crystal; symmetry; system; theory; remark; volume [A^3/atom]; lab value
In2NP; P3m1; -0.75% biaxial strain in the (0001) plane; DFT-HSE06; -; 20.0; -
TiSiO4; Cmmm; -; DFT-r2SCAN; -; 9.1; -
In2AlGaSe6; P1; -; DFT-HSE06; -; 28.0; -
monoclinic Au₂HgSiS₃Te; Cm; -; optB86b-vdW; doubtful: it relaxed to a cell whose proportions differ from the given one's by over 8%; 24.2; -
scheelite-type lutetium arsenate; -; -; vdW-DF2; -; 12.2; LuAsO4 (I41/amd): volume = 12.53 Å³/atom (diffraction)
orthorhombic KTlSeS; Ima2; +0.75% uniaxial strain along [010]; DFT-PBEsol; -; 27.2; -
monoclinic MgCu₂SiTe₃Se; Cm; -; DFT-HSE06; -; 26.5; -
tetragonal Cs₂CaH₂F₂; I4/mmm; at 1 GPa; DFT-PBEsol; -; 21.1; -
tetragonal Cd₄S₂TeSe; I-4m2; -; optB88-vdW; -; 24.0; -
cubic Cu₆SnWS₈; F-43m; -; vdW-DF3-opt1; -; 19.4; -
monoclinic MoNbRuCu; P2/m; -; DFT-HSE06; -; 14.5; -
TaTiCN; Imm2; -; MACE-MPA-0 (machine-learned potential); -; 10.8; -